First-principles data

rock-salt CaSe in Fm-3m
functional: PET-OMat, Reuss's bound at 300 K, on a structure that the potential relaxed and DFT didn't
bulk modulus B_0: 46 GPa
experiment: bulk modulus 51 GPa

cubic Laves phase ZrCr₂
functional: vdW-DF3-opt2
bulk modulus B_0: 189 GPa
experiment: bulk modulus 162 GPa (C15)

YAG (Y₃Al₅O₁₂)
functional: DFT-PBEsol
bulk modulus B_0: 181 GPa
experiment: bulk modulus 178.2 GPa (ceramic)

garnet-type Co₃Al₂Si₃O₁₂
functional: r²SCAN+rVV10
bulk modulus B_0: 193 GPa

Na2Mg(CO3)2 in R-3
functional: r²SCAN+rVV10, Reuss's bound, as under hydrostatic pressure
bulk modulus B_0: 78 GPa
experiment: bulk modulus 71.1 GPa (single crystal, synchrotron single-crystal XRD in a diamond-anvil cell to 13.7 GPa)

β-FeB
functional: DFT-PBE
bulk modulus B_0: 289 GPa
experiment: bulk modulus 248 GPa (powder, X-ray diffraction in a diamond anvil cell to 24 GPa)

α-BiB₃O₆ in C2
functional: vdW-DF2
bulk modulus B_0: 50 GPa
experiment: bulk modulus 38 GPa (high-pressure powder XRD)

orthorhombic GdFeO₃
functional: PBE0
bulk modulus B_0: 193 GPa
experiment: bulk modulus 182.9 GPa (orthorhombic perovskite, single crystal, high-pressure single-crystal X-ray diffraction)